Calculated properties

rutile SnO2, biaxially strained by -1% in the (001) plane by DFT (PBEsol) => computed band gap 0.47 eV; vs experiment: unstrained SnO2 (P42/mnm): band gap = 3.6 eV (300 K, optical)
HoMo2Fe10 (Immm) by DFT (PBE) => enthalpy of formation -0.01 eV/atom
CoFeN2 (P-4m2), biaxially strained by +0.8% in the (001) plane by DFT (PBEsol) => lattice constant a 2.981 angstrom, lattice parameter c 4.164 angstrom, density 6.409 g cm⁻³, average nearest-neighbor distance ⟨d_NN⟩ 1.811 angstrom, distance from iron to the closest atom in its first coordination shell 1.803 angstrom, maximum distance from Fe to its first-shell neighbors 1.803 angstrom
ThPdSn (F-43m) by AM05 => arithmetic mean of the Voigt and Reuss shear moduli 45.09 GPa, Young's modulus E in the Hill approximation 118.8 GPa, elastic stiffness constant C11 186.1 GPa, elastic stiffness constant C12 69.17 GPa, elastic stiffness constant C44 37.87 GPa
PtPdTe4 (P2_1/c), -1.2% uniaxial strain parallel to [001] by DFT (r2SCAN) => E(ε) − E(0) 0.808 meV/atom, uniaxial tensile stress (negative in compression) -0.933 GPa
Li2PbNb2O7 (I4/mmm) by SevenNet-l3i5 (machine-learned potential) => enthalpy of formation -2.24 eV/atom
rutile ZnF2, biaxially strained by +2.4% in the (001) plane by PET-OMAD-S (machine-learned potential) => E(ε) − E(0) 5.060 meV/atom, mean biaxial stress (tension positive) 2.799 GPa
NaBS2 (P2_1/c) by DFT (PBEsol) => orientationally averaged effective hole mass (harmonic average) 0.731 m_e, arithmetic mean of the Voigt and Reuss shear moduli 5.82 GPa, Young's modulus E in the Hill approximation 15.86 GPa
cubic KNbO3, biaxially strained by -1% in the (001) plane by MACE-MPA-0 (machine-learned potential) => E(ε) − E(0) 3.257 meV/atom, mean biaxial stress (tension positive) -4.001 GPa
Sn4S5Se3 (P3m1), +1% biaxial strain in the (0001) plane by DFT (LDA) => E(ε) − E(0) 2.035 meV/atom, mean biaxial stress (tension positive) 1.407 GPa
AlB2 (P6/mmm) by DFT (PBE) (remark: without LO-TO splitting) => highest Γ-point phonon frequency 976 1/cm; vs experiment: highest zone-centre phonon = 980 cm⁻¹ (hexagonal AlB2-type, Raman scattering)
MgGa2SiO6 (P-6m2) by vdW-DF-C09 => enthalpy of formation -2.19 eV/atom
alpha-GaPO4 (P3121), -0.75% biaxial strain in the (0001) plane by HSE06@PBE => computed E_g^dir 6.466 eV; vs experiment: unstrained GaPO4 (P3121): band gap = 7.1 eV
GdLaSi4 (I-4m2) by DFT (PBEsol) => density of states within about 0.2 eV of the Fermi energy 0.579 states/eV per atom, spin polarisation in the vicinity of the Fermi level -10.38 %, largest atomic spin magnetic moment 6.736 μB
Cu6Zn (R-3m), (0001) in-plane biaxial strain of +3%, no out-of-plane cell relaxation by PET-OMat-S (machine-learned potential) => E(ε) − E(0) 18.44 meV/atom, mean biaxial stress (tension positive) 7.479 GPa
MoSe2, ultrathin sheet by SCAN => electron affinity 3.97 eV
CrSe2 (P63/mmc), +1% biaxial strain in the (0001) plane by GW (G0W0@PBE) => computed E_g^dir 0.971 eV; vs experiment: CrSe2 (1H (trigonal prismatic) monolayer, P63/mmc): band gap = 0.75 eV (monolayer, film, nanostructure, scanning tunneling spectroscopy)
NaFeSn2O6 (C2/c), spins ferromagnetic by rSCAN => net magnetization 0.50 μ_B/atom
Mg3SiGe2N6 (P31c) by DFT (r2SCAN) => computed band gap 0.98 eV
BiSb3Se6 (R3m), applied [1-100]–[0001] shear of +0.75% by PBE+D3(BJ) => E(ε) − E(0) 0.145 meV/atom, shear stress 0.230 GPa
alpha-Al, initial structure: I4/mmm by DFT (PBE) => average volume per atom 16.4 Å³/atom; vs experiment: volume = 16.41 Å³/atom (diffraction)
PbGe (F-43m) by DFT (PBEsol) => enthalpy of formation 0.26 eV/atom
VSe2, ultrathin sheet, in the unit cell of MoSe2 by hybrid DFT (HSE06) => computed band gap 1.05 eV
Pb2HfZrO6 (I4mm), biaxially strained by -2% in the (110) plane by DFT (r2SCAN) => computed band gap 2.62 eV
Zn3TeO6 (R3), -1.2% biaxial strain in the (0001) plane by DFT (PBEsol) => orientationally averaged effective hole mass (harmonic average) 1.768 m_e, E(ε) − E(0) 3.545 meV/atom, mean biaxial stress (tension positive) -4.167 GPa
hcp Ag (P6_3/mmc), initially HCP by LDA (VWN) (remark: doubtful: it includes the strain energy of another functional's geometry) => ΔE (vs. P63/mmc phase) 1.97 meV/atom
Rh2O3(II)-type Ga2O3, biaxially strained by -1.2% in the (001) plane by DFT (PBEsol) => E(ε) − E(0) 3.857 meV/atom, mean biaxial stress (tension positive) -5.221 GPa
BaY2Mn2O7 (I4/mmm) by PBE+U => enthalpy of formation -3.00 eV/atom
wurtzite ZnO (P63mc) by DFT (LDA) => arithmetic mean of the Voigt and Reuss shear moduli 42.42 GPa, Young's modulus E in the Hill approximation 117.0 GPa, elastic stiffness constant C11 222.0 GPa, elastic stiffness constant C12 138.8 GPa, elastic stiffness constant C13 124.2 GPa; vs experiment: shear modulus = 45 GPa (hexagonal, 293 K, polycrystal average from single-crystal data), Young's modulus = 123 GPa, C11 = 207 GPa (hexagonal, single crystal, 293 K, ultrasonic), C12 = 117.7 GPa (hexagonal), C13 = 105.1 GPa (single crystal)
WTaFe2 (Fm-3m) by EAM (force field) => bulk modulus B 226 GPa
ordered CdSe0.25Te0.75 (Pmm2) by SevenNet-l3i5 (machine-learned potential) => ΔE (vs. Pm phase) -5.94 meV/atom
GeHf2O6 (C222) by DFT (PBEsol) => average volume per atom 21.7 Å³/atom